| crystal | space group | case | theory | V/N [A^3/atom] | experiment |
|---|---|---|---|---|---|
| wurtzite BeO | P63mc | +0.8% biaxial strain in the (10-10) plane | DFT (PBEsol) | 7.0 | unstrained BeO (P63mc): volume = 6.90 Å³/atom (diffraction) |
| orthorhombic tridymite (silica) | C2221 | -0.8% (100) biaxial strain | non-SCC DFTB (tight binding) | 13.6 | unstrained SiO2 (C2221): volume = 15.08 Å³/atom (diffraction) |
| ordered Sn0.5Ge0.25Si0.25 | P-4m2 | -0.5% axial strain in the [110] direction | DFT (PBEsol) | 27.7 | - |
| Co2PAs2Cl | P21 | - | DFT (PBEsol) | 14.4 | - |
| rock-salt LaN | Fm-3m | - | PBE+D4 | 18.5 | volume = 18.62 Å³/atom (diffraction) |
| CdTiCo6C2 | P4/mmm | - | DFT (PBEsol) | 10.5 | - |
| Cs3BiCl6 | Fm-3m | - | MACE-MPA-0+D3(BJ) (machine-learned potential) | 41.1 | Cs3BiCl6 (C2/c): volume = 36.04 Å³/atom (diffraction) |
| Ba3Ti2SnO9 | Cmmm | -1.2% axial strain in the [100] direction | SevenNet-0 (machine-learned potential) | 13.6 | - |
| FeCo3 | Pmmm | +1% uniaxial strain along [010] | DFT (PBEsol) | 10.6 | - |
| In2GaPAs2 | Cm | +2% (001) biaxial strain | DFT-LDA | 25.4 | - |
| rutile (titanium dioxide) | - | +0.75% (100) biaxial strain | DFT-LDA | 10.1 | unstrained TiO2 (P42/mnm): volume = 10.41 Å³/atom (diffraction) |
| Be3CdO4 | Amm2 | - | SevenNet-0 (machine-learned potential) | 9.6 | - |
| CuPt-type GaAs0.5Sb0.5 | - | -1% axial strain in the [0001] direction | DFT (PBE) | 27.2 | - |
| V2O5 (vanadium(V) oxide) | I4/mmm | - | DFT (PBE) | 15.6 | V2O5 (Pmmn): volume = 12.91 Å³/atom (diffraction) |
| ordered MgTi0.5Hf0.5O3 | R3 | - | DFT (PBEsol) | 10.8 | - |
| TaWC | P3m1 | - | r2SCAN meta-GGA | 13.1 | - |